Calculations on Ge$_{4}$Si (R-3m, no. 166) with HSE06 yield a computed energy band gap of 1.0 eV. As measured, Ge0.8Si0.2 (diamond, random alloy, Fd-3m) has a band gap of 0.85 eV (300 K). With HSE06, we obtain for Bi2O3 (P-421c) (+1% uniaxial strain along [110], other dimensions held) a computed energy band gap of 2.8 eV. In experiments on unstrained Bi2O3 (β, tetragonal, P-421c), the band gap is 2.58 eV. Calculations on Mn$_{2}$Ni$_{2}$PdPt (P4/mmm, no. 123) (under an applied pressure of 6 GPa) with HSE06 yield a computed energy band gap of 0.0 eV. With SOGGA, we obtain for InGaBi2 (C2/m) (+2.4% biaxial strain in the (001) plane, other dimensions held) a computed energy band gap of 0.0 eV. Calculations on LiZr2Mo (P4/mmm) with TM (remark: doubtful: it relaxed to a cell whose proportions differ from the given one's by over 8%) yield a computed energy band gap of 0.0 eV. With r2SCAN+D3(BJ)+SOC, we obtain for AuCuPd$_{2}$Sn$_{2}$ (P3m1, no. 156) (uniaxial strain ∥ [1-100]: +1%) a computed energy band gap of 0.0 eV. With r2SCAN+SOC, we obtain for Ta6W5Nb (Immm) (-1.5% biaxial strain in the (001) plane) a computed energy band gap of 0.0 eV. With HISS, we obtain for As$_{2}$Mo$_{2}$P (Cm, no. 8) a computed energy band gap of 0.0 eV. With HSE06, we obtain for Cr$_{2}$MoN$_{5}$Nb$_{2}$ (P1, no. 1) (remark: doubtful) a computed energy band gap of 0.0 eV. Calculations on InTa$_{7}$ (Cmmm, no. 65) (under an applied pressure of 3 GPa) with BLYP yield a computed energy band gap of 0.0 eV. Calculations on CsF$_{4}$Rb (Cmmm, no. 65) with LDA yield a computed energy band gap of 0.0 eV. With SCAN, we obtain for In3Al2P3Sb2 (Imm2) a computed energy band gap of 0.7 eV.